How well do first-principles methods describe delafossite CuNbN2?

Lattice constant c
- lab: 17.385 Å (powder)
- calculated, DFT-HSE06: 17.38 Å

Band gap
- lab: 1.3 eV (optical gap, optical absorption onset)
- calculated, r²SCANh: 1.08 eV
- calculated, PBEsol0: 1.87 eV
- calculated, DFT-r2SCAN: 0.46 eV
- calculated, SCAN: 0.46 eV
- calculated, HSE06 with spin-orbit coupling: 1.12 eV
- calculated, PBEsol+DMFT: 0.66 eV
- calculated, r²SCAN+rVV10: 0.43 eV
- calculated, DD-r²SCANH with spin-orbit coupling: 0.75 eV
- calculated, TM: 0.26 eV
- calculated, G0W0 for the filled bands (from r²SCAN, with r²SCAN's spin-orbit coupling): 0.42 eV
- calculated, DFT-HSE06: 1.16 eV
- calculated, an optimally tuned hybrid with spin-orbit coupling: 0.89 eV

Lattice constant a
- lab: 3.142 Å (powder)
- calculated, DFT-HSE06: 3.134 Å